PBE+D3(BJ) predicts that hexagonal HfS2 (hafnium disulfide) (P63mc) has a lowest zone-centre optic mode frequency (negative when imaginary) of 19.96 1/cm and a mean high-frequency relative permittivity of 8.727. In experiments on HfS2 (P-3m1), the electronic permittivity is 6.2 (in the basal plane).
MACE-MPA-0 (machine-learned potential) gives tetragonal CSi9 (I-4m2) a lowest zone-centre optic mode frequency (negative when imaginary) of 109.4 1/cm.
PET-OMat-S (machine-learned potential) gives rhombohedral Hf2C (R-3m) a lowest zone-centre optic mode frequency (negative when imaginary) of 126.2 1/cm.
PBEsol gives hexagonal LaRh3Si2 (P6/mmm) a lowest zone-centre optic mode frequency (negative when imaginary) of 61.26 1/cm.
PBE predicts that BeO (P42/mnm) has a lowest zone-centre optic mode frequency (negative when imaginary) of 187.0 1/cm and a mean high-frequency relative permittivity of 3.019. In the lab, BeO (P63mc) shows an electronic permittivity of 3 (optical dielectric constant).
SevenNet-l3i5 (machine-learned potential) gives GdFeCoGe2 (I-4m2) a lowest zone-centre optic mode frequency (negative when imaginary) of 106.7 1/cm.
PET-OMat-S (machine-learned potential) gives Pt3PdSi4 (Pm) a lowest zone-centre optic mode frequency (negative when imaginary) of 10.77 1/cm.
Stillinger-Weber (force field) gives a 2D sheet of WS2 (tungsten disulfide) (uniaxial strain ε_yy = +1.6%, y in-plane and ⊥ shortest lattice vector) a lowest zone-centre optic mode frequency (negative when imaginary) of 275.9 1/cm.
r2SCAN gives orthorhombic ordered AlP0.75As0.25 (Amm2) a lowest zone-centre optic mode frequency (negative when imaginary) of 92.90 1/cm, a mean high-frequency relative permittivity of 7.534 and an isotropically averaged refractive index n(λ → ∞) of 2.745.
PET-OMAD-S+D3(BJ) (machine-learned potential) gives rhombohedral ordered In0.5Al0.5P0.5As0.5 (R3m) (ε_biax = +1% in the (0001) plane) a lowest zone-centre optic mode frequency (negative when imaginary) of 58.41 1/cm.
PET-MAD-S 1.6 (machine-learned potential) gives Zn6STe5 (P-4m2) a lowest zone-centre optic mode frequency (negative when imaginary) of 39.61 1/cm.
LDA gives CuAu-ordered Ga0.5Al0.5As (ε_[001] = +1%, uniaxial) a lowest zone-centre optic mode frequency (negative when imaginary) of 85.05 1/cm.
PBE gives trigonal ordered Mg0.5Zn0.5Se (P3m1) a lowest zone-centre optic mode frequency (negative when imaginary) of 50.74 1/cm, a mean high-frequency relative permittivity of 5.869 and an isotropically averaged refractive index n(λ → ∞) of 2.423.
MACE-MPA-0 (machine-learned potential) predicts that tetragonal Ba2PbSnO6 (P4/mmm) has a lowest zone-centre optic mode frequency (negative when imaginary) of -69.37 1/cm.
PBE+D3(BJ) predicts that rhombohedral BiSbSe3 (R3m) (ε_biax = +0.5% in the (0001) plane) has a lowest zone-centre optic mode frequency (negative when imaginary) of 48.27 1/cm.
PET-OMat-S (machine-learned potential) gives tetragonal IrCuNiAl3 (P4mm) a lowest zone-centre optic mode frequency (negative when imaginary) of 99.36 1/cm.
rigid-ion Morse (force field) predicts that trigonal CoZn5O6 (P3m1) has a lowest zone-centre optic mode frequency (negative when imaginary) of 55.60 1/cm.
PBE predicts that zinc-blende AlP (F-43m) (+0.8% biaxial strain in the (001) plane) has a lowest zone-centre optic mode frequency (negative when imaginary) of 422.2 1/cm.
MACE-MPA-0 (machine-learned potential) gives Ba3Zr2TiO9 (P4/mmm) a lowest zone-centre optic mode frequency (negative when imaginary) of -316.1 1/cm.
PET-OMAD-S (machine-learned potential) gives hexagonal Y7GaN8 (P-6m2) a lowest zone-centre optic mode frequency (negative when imaginary) of 69.45 1/cm.
PBEsol predicts that AlSb (aluminum antimonide) (ε_biax = +2% in the (111) plane) has a lowest zone-centre optic mode frequency (negative when imaginary) of 299.1 1/cm.
PET-OMat-S (machine-learned potential) gives trigonal HfNbCN (P3m1) a lowest zone-centre optic mode frequency (negative when imaginary) of 121.1 1/cm.
PET-MAD-S 1.6 (machine-learned potential) gives tetragonal NaCuS (P4/nmm) a lowest zone-centre optic mode frequency (negative when imaginary) of 93.26 1/cm.
PBEsol predicts that wurtzite magnesium telluride (ε_biax = -2% in the (11-20) plane) has a lowest zone-centre optic mode frequency (negative when imaginary) of 34.29 1/cm and a mean high-frequency relative permittivity of 5.604.
Stillinger-Weber (force field) predicts that a 2D sheet of ordered W0.5Mo0.5Te2 (+1.6% equibiaxial in-plane strain) has a lowest zone-centre optic mode frequency (negative when imaginary) of 87.42 1/cm.
PBE predicts that InN (F-43m) (-4.5% biaxial strain in the (001) plane) has a lowest zone-centre optic mode frequency (negative when imaginary) of 437.9 1/cm.
r2SCAN gives δ-TiH2 (Fm-3m) a lowest zone-centre optic mode frequency (negative when imaginary) of 1112 1/cm.
PBE predicts that rhombohedral ordered CdS0.5Se0.5 (R3m) has a lowest zone-centre optic mode frequency (negative when imaginary) of 38.28 1/cm.
PBE+D3 predicts that tetragonal ordered Cs0.5K0.5F (P4/mmm) has a lowest zone-centre optic mode frequency (negative when imaginary) of 44.11 1/cm.
MACE-MPA-0 (machine-learned potential) gives monoclinic InAlS3 (C2/m) a lowest zone-centre optic mode frequency (negative when imaginary) of -52.38 1/cm.
MACE-MPA-0 (machine-learned potential) gives orthorhombic H2Mg2SiO5 (Imm2) a lowest zone-centre optic mode frequency (negative when imaginary) of 84.31 1/cm.
r2SCAN predicts that hexagonal WSiC2 (P63mc) has a lowest zone-centre optic mode frequency (negative when imaginary) of 63.63 1/cm.